chalcopyrite zinc germanium arsenide, under uniaxial strain of +2.4% in the [100] direction by PBEsol -> volume 22.6 Å³/atom [measured: unstrained ZnGeAs2 (I-42d): volume 22.40 Å³/atom (diffraction)]
cubic barium bismuthate [Pm3̄m], at 6 GPa by PBEsol (remark: doubtful: the cells may differ in a second way, such as a distortion that only some of them made, so their differences needn't come from the stated change) -> density of states within about 0.4 eV of the Fermi level 0.141 states/eV per atom